Calculated properties

At the r²SCAN level, Ti2Mn2FeSn (space group P-3m1) shows a highest magnetic moment on any atom of 3.14 μB, a saturation magnetisation μ_0M_s of 0.73 T, an unsigned degree of spin polarisation at E_F of 48 % and a magnetic energy difference ΔE = E_other − E_FM (lowest-energy other order) of 107 meV per magnetic atom. According to r²SCAN, Mg₃MnN₄Sc (space group P2/c, monoclinic) has a highest magnetic moment on any atom of 2.78 μB and a magnetic energy difference ΔE = E_other − E_FM (lowest-energy other order) of -332 meV per magnetic atom. According to r2SCAN+U, NbNiO₅Y (space group C2/c, monoclinic) has a highest magnetic moment on any atom of 1.66 μB, a saturation magnetisation μ_0M_s of 0.00 T and a magnetic energy difference ΔE = E_other − E_FM (lowest-energy other order) of -33 meV per magnetic atom. At the r2SCAN+rVV10 level, As₂AuPaTh₂ (space group P3̄m1, trigonal) (remark: the magnetic order is undecided) shows a highest magnetic moment on any atom of 0.57 μB, a saturation magnetisation μ_0M_s of 0.00 T, an unsigned degree of spin polarisation at E_F of 0.00 % and a magnetic energy difference ΔE = E_other − E_FM (lowest-energy other order) of -4 meV per magnetic atom. At the r²SCAN level, AuLaO₄Ru (space group Pbam, orthorhombic) shows a highest magnetic moment on any atom of 0.89 μB, a saturation magnetisation μ_0M_s of 0.00 T and a magnetic energy difference ΔE = E_other − E_FM (lowest-energy other order) of -61 meV per magnetic atom. At the r²SCAN level, CoZnZr₃ (space group Cmc2₁, orthorhombic) (remark: the magnetic order is undecided) shows a highest magnetic moment on any atom of 0.98 μB, a saturation magnetisation μ_0M_s of 0.00 T, an unsigned degree of spin polarisation at E_F of 0.00 % and a magnetic energy difference ΔE = E_other − E_FM (lowest-energy other order) of -2 meV per magnetic atom. At the r²SCAN level, CrHfN (space group P4/nmm, tetragonal) shows a highest magnetic moment on any atom of 1.87 μB, a saturation magnetisation μ_0M_s of 0.00 T, an unsigned degree of spin polarisation at E_F of 0.00 % and a magnetic energy difference ΔE = E_other − E_FM (lowest-energy other order) of -208 meV per magnetic atom. According to r2SCAN+rVV10, MoO₆SbSc (space group Cmmm, orthorhombic) (remark: the magnetic order is undecided) has a highest magnetic moment on any atom of 1.02 μB and a saturation magnetisation μ_0M_s of 0.00 T. According to r2SCAN+U+rVV10, iron(II) bromide (FeBr₂) (space group Pnnm, orthorhombic) has a highest magnetic moment on any atom of 3.62 μB, a saturation magnetisation μ_0M_s of 0.00 T and a magnetic energy difference ΔE = E_other − E_FM (lowest-energy other order) of -35.5 meV per magnetic atom. In the lab, FeBr2 (P-3m1) shows a saturation moment per atom of 1.416 μB (in a saturating field, 4.2 K, magnetization above the metamagnetic transition at 3.15 T). In the lab, FeBr2 (hexagonal, P-3m1) shows an ordered moment of 4.4 μB (for Fe, neutron diffraction). According to r²SCAN, CoFe₃Sb₄ (space group P3̄m1, trigonal) has a highest magnetic moment on any atom of 2.60 μB, a saturation magnetisation μ_0M_s of 0.00 T, an unsigned degree of spin polarisation at E_F of 0.00 % and a magnetic energy difference ΔE = E_other − E_FM (lowest-energy other order) of -29 meV per magnetic atom. At the PBEsol level, Mo2Mn3Si (space group P63/mmc) (remark: the magnetic order is undecided) shows a highest magnetic moment on any atom of 1.13 μB, a saturation magnetisation μ_0M_s of 0.58 T, an unsigned degree of spin polarisation at E_F of 40 % and a magnetic energy difference ΔE = E_other − E_FM (lowest-energy other order) of 2 meV per magnetic atom. According to r2SCAN+U+rVV10, Ge3MoO6 (space group P-1) has a highest magnetic moment on any atom of 1.62 μB, a saturation magnetisation μ_0M_s of 0.00 T and a magnetic energy difference ΔE = E_other − E_FM (lowest-energy other order) of -458 meV per magnetic atom. According to r2SCAN+U, Al₃CrO₆ (space group P321, trigonal) has a highest magnetic moment on any atom of 2.42 μB, a saturation magnetisation μ_0M_s of 0.00 T and a magnetic energy difference ΔE = E_other − E_FM (lowest-energy other order) of -204 meV per magnetic atom. At the r²SCAN level, Mn₃N₃Zr (space group P6₃/mmc, hexagonal) shows a highest magnetic moment on any atom of 3.52 μB, a saturation magnetisation μ_0M_s of 0.61 T and an unsigned degree of spin polarisation at E_F of 54 %. According to r2SCAN+U, Cu2MnTiO6 (space group P2/m) has a highest magnetic moment on any atom of 2.56 μB, a saturation magnetisation μ_0M_s of 0.00 T and a magnetic energy difference ΔE = E_other − E_FM (lowest-energy other order) of -21 meV per magnetic atom. At the r²SCAN level, Ti3TaFe2Ru6Ge4 (space group R-3m) shows a highest magnetic moment on any atom of 1.67 μB, a saturation magnetisation μ_0M_s of 0.00 T, an unsigned degree of spin polarisation at E_F of 0.00 % and a magnetic energy difference ΔE = E_other − E_FM (lowest-energy other order) of -100 meV per magnetic atom. At the r2SCAN+U level, NiO₄Sc₂ (space group Fd3̄m, cubic) shows a highest magnetic moment on any atom of 1.72 μB, a saturation magnetisation μ_0M_s of 0.00 T and a magnetic energy difference ΔE = E_other − E_FM (lowest-energy other order) of -1 meV per magnetic atom. At the r²SCAN level, Cu₅Zr₃ (space group P4/mmm, tetragonal) (remark: the magnetic order is undecided) shows a highest magnetic moment on any atom of 0.23 μB, a saturation magnetisation μ_0M_s of 0.00 T, an unsigned degree of spin polarisation at E_F of 0.00 % and a magnetic energy difference ΔE = E_other − E_FM (lowest-energy other order) of -2 meV per magnetic atom. According to r²SCAN, LaZrO2 (space group P-4m2) (remark: the magnetic order is undecided) has a highest magnetic moment on any atom of 0.06 μB, a saturation magnetisation μ_0M_s of 0.04 T and an unsigned degree of spin polarisation at E_F of 63 %. According to r2SCAN+U, Cu₂O₅Sc₂ (space group I4₁/amd, tetragonal) has a highest magnetic moment on any atom of 0.61 μB, a saturation magnetisation μ_0M_s of 0.00 T and a magnetic energy difference ΔE = E_other − E_FM (lowest-energy other order) of -39.1 meV per magnetic atom. According to r²SCAN, FeIr₃ (space group P6₃/mmc, hexagonal) has a highest magnetic moment on any atom of 3.17 μB, a saturation magnetisation μ_0M_s of 0.00 T, an unsigned degree of spin polarisation at E_F of 0.00 % and a magnetic energy difference ΔE = E_other − E_FM (lowest-energy other order) of -68 meV per magnetic atom. According to r²SCAN, CoGeSc (space group Pnma, orthorhombic) has a highest magnetic moment on any atom of 0.98 μB, a saturation magnetisation μ_0M_s of 0.00 T, an unsigned degree of spin polarisation at E_F of 0.00 % and a magnetic energy difference ΔE = E_other − E_FM (lowest-energy other order) of -37.7 meV per magnetic atom. At the r2SCAN+U level, Mg7Mn5V4O16 (space group P-4m2) shows a highest magnetic moment on any atom of 4.20 μB, a saturation magnetisation μ_0M_s of 0.47 T and a magnetic energy difference ΔE = E_other − E_FM (lowest-energy other order) of -125 meV per magnetic atom. According to r²SCAN, Cr₄N₄Sr (space group I4/m, tetragonal) has a highest magnetic moment on any atom of 1.94 μB, a saturation magnetisation μ_0M_s of 0.00 T, an unsigned degree of spin polarisation at E_F of 0.00 % and a magnetic energy difference ΔE = E_other − E_FM (lowest-energy other order) of -186 meV per magnetic atom.